Calculated properties

Compound; Symmetry; System; measured; Functional; Remark; Result
rhombohedral ordered AlAs0.5P0.5; R3m, no. 160; -; -; PBEsol0; -; calculated band gap 2.69 eV
orthorhombic ordered TiSi0.5Ge0.5; Pmmm, no. 47; -0.8% uniaxial strain along [100]; -; DFT (r2SCAN); -; calculated band gap 0.00 eV
cubic BAs; F-43m; -; smallest direct gap = 4.12 eV (zinc blende, 300 K, spectroscopic ellipsometry); DFT (PBE); -; calculated minimum direct band gap 3.274 eV
tetragonal La3TiAl2O9; P4/mmm, no. 123; -; -; DFT (PBE); doubtful; largest local magnetic moment (spin contribution) 0.347 μ_B
tetragonal Pb2BiTaO6; P4/mmm, no. 123; -; -; DFT (PBE); -; V/N 15.6 Å³/atom
Lu2O3; P-4m2; -; Lu2O3 (Ia-3): bulk modulus = 139 GPa (293 K); SevenNet-l3i5 (machine-learned potential); -; incompressibility 127 GPa
rhombohedral ScGa5Al2O12; R3, no. 146; -; -; DFT (PBEsol); -; calculated minimum direct band gap 3.548 eV
monoclinic SnSiGe2O8; C2/m, no. 12; C2/m order with 67% unlike pairs; -; DFT-LDA; doubtful: it includes the strain energy of another functional's geometry; energy relative to the P-1 ordering -11.68 meV/atom